{"formula": "tetragonal BiSbOS2", "sg": "P4/nmm, #129", "xc": "DFT (LDA)", "V/N [Å³ per atom]": 20.3}
{"formula": "orthorhombic AlZnMg6", "sg": "Amm2, #38", "xc": "DFT-PBEsol", "V/N [Å³ per atom]": 20.2}
{"formula": "InN", "sg": "F-43m", "experiment": "InN (P63mc): volume 15.39 Å³/atom (diffraction)", "xc": "r²SCAN+D3(BJ)", "V/N [Å³ per atom]": 15.5}
{"formula": "tetragonal Ta7Zr", "sg": "P4/mmm, #123", "xc": "DFT-PBEsol", "V/N [Å³ per atom]": 18.1}